Simulation summary

Hf2RhIrBi2 in #115 was studied in DFT-HSE06, where its calculated smallest valence-to-conduction band separation at the same k-point equals 0.53 eV. SiHS in #148 was studied in DFT-r2SCAN, where its ρ equals 1.67 g/cm^3, its formation energy with respect to competing phases equals 53 meV per atom and its energy of cohesion equals 3.66 eV/atom. Within DFT-PBEsol, La2Ru3Ga in #166 is found to have a V/N of 18.3 Å3/atom. RbBiO2 in C2/c was studied in DFT-r2SCAN, where its ρ equals 6.34 g/cm^3 and its energy of cohesion equals 3.64 eV/atom. CsNiF4 in #85 was studied in r²SCAN+U, where its ρ equals 4.75 g/cm^3 and its formation energy with respect to competing phases equals 47 meV per atom. Within r²SCAN+rVV10, beta-gold monoselenide is found to have a gravimetric O2 uptake in the first step of 11.6 %. Within DFT-r2SCAN, GdNi2Si2 in #139 is found to have a max. atomic moment of 7.10 μB, a magnetization of 0.00 T, a magnitude of the spin polarization at the Fermi level of 0.0 % and a magnetic energy difference ΔE = E_other − E_FM (lowest-energy other order) of -4 meV per magnetic atom. Within DFT-HSE06, Cu3ScS3 in #162 is found to have a V/N of 16.5 Å3/atom. Within DFT-PBE, Zn2AlSi2N5 in #20 is found to have a ρ of 4.48 g/cm^3, a formation energy with respect to competing phases of 14 meV per atom and an energy of cohesion of 4.98 eV/atom. Within DFT-r2SCAN, LiCuTe in #129 is found to have a ΔE_f of -0.60 eV/atom. Within DFT-r2SCAN, RaSrTi2O6 in #36 is found to have a ΔE_f of -3.32 eV/atom. Cs2PdBiAs in Ama2 was studied in DFT-r2SCAN, where its V/N equals 38.3 Å3/atom. Within r²SCAN+rVV10, Cs2LaS2 in #166 is found to have a ΔE_f of -1.72 eV/atom. Within DD-RSH-CAM with spin-orbit coupling, zinc-blende GeSi in F-43m is found to have a calculated E_g^dir − E_g (DD-RSH-CAM) of 1.50 eV. NaFeF3 in Pnma was studied in r²SCAN+U, where its V/N equals 12.1 Å3/atom. As measured, NaFeF3 (Cmcm) has a volume of 11.95 Å³/atom (300 K, diffraction). EuCoAl3Si in #63 was studied in DFT-r2SCAN, where its magnetic moment per atom equals 0.00 μB per atom. Within a fit to the RPA's screening (on r²SCAN's bands), CsZnP in #194 is found to have a screening parameter μ of 1.18 Å⁻¹. vacancy-ordered double perovskite Cs2SnCl6 in Fm-3m was studied in DFT-PBE, where its V/N equals 34.5 Å3/atom. Experiment gives it a volume of 30.77 Å³/atom (diffraction). Within DFT-HSE06, NaLuSe2 in #194 is found to have a calculated energy gap of 2.61 eV. PbVTe3 in Cmcm was studied in DFT-PBE, where its V/N equals 34.0 Å3/atom. TlGeI3 in #161 was studied in DFT-r2SCAN, where its ΔE_f equals -0.47 eV/atom. Within DFT-HSE06, barium gadolinium niobate in #87 is found to have a calculated energy gap of 4.55 eV. SrRu3Rh3As4 in P-6m2 was studied in DFT-PBE, where its ΔE_f equals -0.50 eV/atom. NaSb in #142 was studied in DFT-HSE06, where its ΔE_f equals -0.37 eV/atom. Experiment gives NaSb (P21/c) a formation enthalpy of -66.2 kJ/mol.